First-principles data

ordered Sc2Te0.5Se0.5 [Cmcm, No. 63] was studied in DFT (PBEsol), where its V/N equals 20.4 Å³ per atom.
Within DFT (PBEsol), K2Sr2STe2 [Immm] is found to have a V/N of 35.3 Å³ per atom.
Within PET-OMAD-S (machine-learned potential), intermetallic Sr2Mg2GaSn [P2_1/m, No. 11] is found to have a V/N of 28.3 Å³ per atom.
Within DFT-LDA, ordered RbI0.25Cl1.75 [Amm2, No. 38] is found to have a V/N of 33.8 Å³ per atom.
Within DFT (PBEsol), Sc6GeTe3S2 [C2, No. 5] is found to have a V/N of 21.2 Å³ per atom.
Within HSE06 hybrid DFT, the zirconium tantalum nickel silicide ZrTaNi4Si4 [Cmmm, No. 65] is found to have a V/N of 13.0 Å³ per atom.
Within SevenNet-l3i5 (machine-learned potential), the zirconium niobium vanadium nitride ZrNbVN [P4mm, No. 99] is found to have a V/N of 14.6 Å³ per atom.
Within EAM (force field), intermetallic TiTa5Ni2 [P-4m2, No. 115] is found to have a V/N of 16.5 Å³ per atom.
GeBiTe3 [C2/m, No. 12] was studied in DFT (PBEsol), where its V/N equals 30.0 Å³ per atom.
Hg8N4ICl3 [P-3m1, No. 164] was studied in r2SCAN meta-GGA, where its V/N equals 27.1 Å³ per atom.
Within r2SCAN meta-GGA, MgCd2HgTe4 [I-4] is found to have a V/N of 34.8 Å³ per atom.
intermetallic HfZrAl [P6_3/mmc, No. 194] was studied in rev-vdW-DF2, where its V/N equals 20.2 Å³ per atom.
intermetallic Re6Fe6AlGa3 [Fmm2, No. 42] was studied in DFT (PBEsol), where its V/N equals 13.1 Å³ per atom.
Within r2SCAN meta-GGA, PdPtGe [P4/nmm] is found to have a V/N of 15.9 Å³ per atom.
Experiment gives CaSnO3 (Pm-3m) a volume of 10.97 Å³/atom (diffraction). Within r2SCAN+D3(BJ)-ATM, post-perovskite CaSnO3 is found to have a V/N of 12.1 Å³ per atom.
Within DFT (PBEsol), the tantalum vanadium nitride Ta3VN4 [P-6m2, No. 187] is found to have a V/N of 10.1 Å³ per atom.
Within DFT (PBEsol), intermetallic ScPd2Cu [Fmmm, No. 69] is found to have a V/N of 14.9 Å³ per atom.
Within r2SCAN meta-GGA, Rb2LiCrI6 [P-3m1] is found to have a V/N of 39.4 Å³ per atom.
the copper aluminum germanide Cu6AlGe [P4/mmm, No. 123] was studied in DFT (PBEsol), where its V/N equals 12.1 Å³ per atom.
Cs2SnCl2At2 [I4/mmm, No. 139] was studied in DFT (PBEsol), where its V/N equals 42.1 Å³ per atom.
Within r2SCAN meta-GGA, intermetallic Co2AuSn4 [R-3m, No. 166] is found to have a V/N of 19.3 Å³ per atom.
Within DFT (PBEsol), Co4Ni3Pt3 [Cmmm] (remark: doubtful: it relaxed to a cell whose proportions differ from the given one's by over 8%) is found to have a V/N of 11.9 Å³ per atom.
Within DFT (PBEsol), intermetallic Hf6MnZn5 [Immm, No. 71] is found to have a V/N of 17.0 Å³ per atom.
the barium hafnium tin oxide BaHfSn2O7 [C2, No. 5] was studied in r2SCAN meta-GGA, where its V/N equals 15.8 Å³ per atom.
Within r2SCAN meta-GGA, EuZnAl3 [F222] is found to have a V/N of 20.3 Å³ per atom.
Within SevenNet-l3i5 (machine-learned potential), Rb2In2SeS3 [Pm, No. 6] is found to have a V/N of 26.9 Å³ per atom.
In the lab, ZnTe (F-43m) shows a volume of 28.22 Å³/atom (diffraction). Within r2SCAN+rVV10, the zinc telluride ZnTe [P6_422, No. 181] is found to have a V/N of 25.5 Å³ per atom.
Within MACE-MPA-0 (machine-learned potential), Cu4SiGeS6 [P1] is found to have a V/N of 18.2 Å³ per atom.
the copper silicide Cu7Si [Immm, No. 71] was studied in HSE06 hybrid DFT, where its V/N equals 11.9 Å³ per atom.
the magnesium cadmium mercury oxide MgCd3HgO5 [Cm, No. 8] was studied in r2SCAN meta-GGA, where its V/N equals 12.8 Å³ per atom.
Within HSE06 hybrid DFT, Lu4CO3 [Pm-3m, No. 221] is found to have a V/N of 13.3 Å³ per atom.
the zirconium platinum nickel germanide Zr3Pt2NiGe3 [Imm2, No. 44] was studied in MACE-MPA-0 (machine-learned potential), where its V/N equals 19.0 Å³ per atom.